Calculated properties

HSE03 run on Mn3MgNa2O8 (R-3m, rhombohedral) finished: largest single-site spin moment (m_max) = 2.732 μ_B
SevenNet-0 (machine-learned potential) run on Al3PAs2 (I-4m2), (100) surface, 5.9 Å film finished: surface energy = 0.7 J/m2
DFT (PBE) run on FePCl (Pmn21), neutral Fe interstitial, 24-atom cell finished: total magnetization of the cell = 2.001 μ_B, largest single-site spin moment (m_max) = 1.397 μ_B
rSCAN run on rhombohedral graphite (C) (R-3m), sheet, 3 layers finished: work function = 4.4 eV; vs experiment: C (graphene, P63/mmc): work function = 4.6 eV (monolayer)
rev-vdW-DF2 run on SnGeS2Se2 (Pm, monoclinic), 2D sheet, 2 layers (remark: doubtful) finished: IP = 5.8 eV
DFT-LDA run on (010)-oriented monoclinic Ag2Te surface, 6.6 Å film finished: CBM depth below vacuum = 4.5 eV
DFT (PBEsol) run on MgFe2O3 (I4/mmm), (001) surface, 19.3 Å film finished: work function = 3.3 eV
DFT (PBEsol) run on AuAg (R-3m) finished: density of states within about 0.4 eV of the Fermi energy = 0.284 states/eV per atom
DFT (PBE) run on fcc Ag (remark: doubtful) finished: density of states within about 0.2 eV of the Fermi energy = 0.263 states/eV per atom
HSE06@PBE run on SnGeSeTe (R3m), (11-20) surface, 4.2 Å film finished: calculated bandgap energy = 1.2 eV
DFT (PBEsol) run on (11-20)-oriented AlTiO3 surface (R3c, rhombohedral), 7.4 Å film finished: mean distance to the closest neighbouring atom = 1.859 Å, extent of the slab's atomic coordinates along the surface normal = 6.698 Å, minimum distance between any two atoms = 1.788 Å
DFT (PBE) run on ZrO2 (Ccce, orthorhombic), F_O, under +1.5% of biaxial strain in the (110) plane, 25% F finished: unit cell dimension a = 5.200 Å, unit cell dimension b = 5.224 Å, lattice constant c = 5.363 Å, doped-site bond distance d_avg, averaged over the 2 nearest neighbours = 2.249 Å, ΔV/V (per-atom volumes) = 1.141 %